DFT results

- MgZnO2(110) surface in #123, film thickness 4.2 Å: DFT (LDA) calculated bandgap 1.26 eV [expt.: MgZnO2 (alloy, P63mc): band gap 4.5 eV (film)]
- CsI(001) surface in #225, film thickness 15.3 Å: DFT-r2SCAN calculated bandgap 4.60 eV [expt.: bulk CsI (Pm-3m): band gap 6.4 eV]
- AlInB10As12 in #8: DFT-PBEsol (remark: doubtful: the gap is so narrow that the bands may be crossed or inverted) calculated bandgap 0.12 eV
- AlSc2N3(001) surface in #71, film thickness 18.5 Å: AM05 calculated bandgap 0.63 eV